{"formula": "PdSr3Na", "sg": "I4mm", "xc": "HSE06", "volume per atom [Å^3/atom]": 44}
{"formula": "AgPbAsS4", "sg": "I-4", "xc": "MVS", "computed band gap [eV]": 1.9}
{"formula": "Mg3IrAu2", "sg": "P4/mmm", "xc": "LDA", "volume per atom [Å^3/atom]": 16}
{"formula": "Sc4CdCu2Zn", "sg": "R-3m", "xc": "PET-MAD-S 1.6 (machine-learned potential)", "Hill-averaged shear modulus G_H [GPa]": 40.75, "Hill-averaged Young's modulus [GPa]": 104.7, "elastic stiffness c11 [GPa]": 140.4, "elastic stiffness c12 [GPa]": 56.10, "elastic stiffness c13 [GPa]": 48.02, "elastic stiffness c33 [GPa]": 144.0}
{"formula": "Ba2IrCuO6", "sg": "I4/m", "xc": "r2SCAN", "remark": "doubtful", "net spin moment [μ_B/atom]": 0.3}
{"formula": "Zr3Pd5", "sg": "P4/mmm", "xc": "r2SCAN-L", "density of electronic states g(E) within roughly 0.2 eV on either side of the Fermi level [states/eV per atom]": 0.558}
{"formula": "C6H10Cl4N4Sn", "sg": "P-1", "xc": "rVV10", "hole effective mass (harmonic mean over directions) [m_0]": 1.357, "Hill-averaged shear modulus G_H [GPa]": 3.91, "Hill-averaged Young's modulus [GPa]": 10.58, "ν_H": 0.351}
{"formula": "CaSiP2O8", "sg": "C2/c", "case": "-2.4% uniaxial strain along [001]", "xc": "PBEsol", "ΔE vs. the undeformed cell [meV/atom]": 2.895, "σ (uniaxial, tension positive) [GPa]": -3.275}
{"formula": "wurtz-stannite ZnCu2SiS4", "case": "+3% strain applied along the [010] axis", "lab value": "unstrained ZnCu2SiS4 (Pmn21): volume = 18.26 Å³/atom (296 K, diffraction)", "xc": "MACE-MPA-0 (machine-learned potential)", "volume per atom [Å^3/atom]": 19}
{"formula": "Mo3GeSi5", "sg": "I4mm", "xc": "r2SCAN", "density [g/cm³]": 6.767, "nearest-neighbor distance averaged over all atoms [angstrom]": 2.592, "length of lattice vector a [angstrom]": 3.223, "cell length c [angstrom]": 23.66, "⟨d_NN⟩ (Mo site, 10-fold coordination) [angstrom]": 2.627}
{"formula": "SnSi4O9", "sg": "C2", "xc": "GW (G0W0@r2SCAN)", "computed min. direct gap [eV]": 5.520}
{"formula": "Cd2Cu2Ba2Te5", "sg": "P1", "case": "P1 atomic arrangement with 59% mixed pairs", "xc": "SevenNet-l3i5 (machine-learned potential)", "formation energy from the elements [eV atom⁻¹]": -0.8}
{"formula": "AuPt4Mn5", "sg": "P4/mmm", "xc": "PBEsol", "remark": "not the ground state", "formation energy from the elements [eV atom⁻¹]": -0.2}
{"formula": "TiLa2SrO6", "sg": "R-3", "case": "in the unit cell of SrLa2SnO6", "xc": "r2SCAN", "θ_D from elastic constants [K]": 394.4}
{"formula": "Co2N", "sg": "Pbcn", "xc": "LDA", "density of electronic states g(E) within roughly 0.4 eV on either side of the Fermi level [states/eV per atom]": 1.005}
{"formula": "Mg2Ge5ZnO8", "sg": "P4mm", "xc": "LDA", "remark": "doubtful: the gap is so narrow that the bands may be crossed or inverted", "computed min. direct gap [eV]": 0.994}
{"formula": "Fe2LaGe", "sg": "P6_3/mmc", "xc": "HSE06", "remark": "doubtful: the cell isn't fully relaxed; without LO-TO splitting", "highest-frequency Γ mode without LO–TO splitting [1/cm]": 253}
{"formula": "Sn3SeS3Te2", "sg": "P3m1", "xc": "vdW-DF3-opt2", "remark": "doubtful: it includes the strain energy of another functional's geometry", "formation energy from the elements [eV atom⁻¹]": -0.3}
{"formula": "ZnCa3O4", "sg": "Amm2", "xc": "HSE06", "remark": "doubtful: two programs disagree under PBEsol", "formation energy from the elements [eV atom⁻¹]": -2.5}
{"formula": "Ta3WFe2", "sg": "P4/mmm", "xc": "PBEsol", "volume per atom [Å^3/atom]": 15}
{"formula": "GeBiSbTe4", "case": "sheet, +3.6% biaxial strain in its plane", "xc": "r2SCAN", "remark": "doubtful", "valence band maximum below the vacuum level [eV]": 5.6}
{"formula": "Pt2VSe6", "sg": "P-3m1", "case": "in the unit cell of VPt2S6", "xc": "PBEsol+DMFT", "largest screened d-shell local moment in the paramagnetic phase [Bohr magnetons]": 1.076, "largest instantaneous d-electron local moment [Bohr magnetons]": 2.090, "ratio of the quasiparticle effective mass to the band mass": 1.766}
{"formula": "chalcopyrite CdGeAs2", "sg": "I-42d", "xc": "vdW-DF-C09", "volume per atom [Å^3/atom]": 26}
{"formula": "C14H14Br2N2OZn", "sg": "P-1", "xc": "rVV10", "volume per atom [Å^3/atom]": 11}
{"formula": "Ni3YSi2", "sg": "P6/mmm", "xc": "r2SCAN", "density of electronic states g(E) within roughly 0.2 eV on either side of the Fermi level [states/eV per atom]": 0.662}
{"formula": "Zr6N", "sg": "P-31m", "case": "+1% strain applied along the [11-20] axis", "xc": "PBEsol", "density of electronic states g(E) within roughly 0.2 eV on either side of the Fermi level [states/eV per atom]": 0.900, "ΔE vs. the undeformed cell [meV/atom]": 0.836, "σ (uniaxial, tension positive) [GPa]": 1.423}
{"formula": "SnS2", "sg": "Fd-3m", "case": "at 1 GPa", "lab value": "SnS2 (2H polytype, hexagonal layered, P-3m1) at ambient pressure: band gap = 2.25 eV (single crystal, 300 K, FTIR optical absorption)", "xc": "MN15-L", "computed band gap [eV]": 1.9}
{"formula": "RhAuO2", "sg": "R-3m", "xc": "BLYP", "remark": "without LO-TO splitting", "highest-frequency Γ mode without LO–TO splitting [1/cm]": 588}
{"formula": "MgSc4Al5", "sg": "P4/mmm", "case": "+1.5% biaxial strain in the (001) plane", "xc": "HSE06", "volume per atom [Å^3/atom]": 19}
{"formula": "MoV2C2", "sg": "Cmc2_1", "case": "in the unit cell of V2CrC2", "xc": "r2SCAN", "nearest-neighbor distance averaged over all atoms [angstrom]": 1.982, "⟨d_NN⟩ (Mo site, 4-fold coordination) [angstrom]": 2.153}
{"formula": "Al6Rh3Ni2Co", "sg": "Pm", "xc": "HSE06", "volume per atom [Å^3/atom]": 13}
{"formula": "Nb2Si", "sg": "I4/mcm", "xc": "PBEsol+DMFT", "largest screened d-shell local moment in the paramagnetic phase [Bohr magnetons]": 0.084, "largest instantaneous d-electron local moment [Bohr magnetons]": 1.735, "ratio of the quasiparticle effective mass to the band mass": 1.105}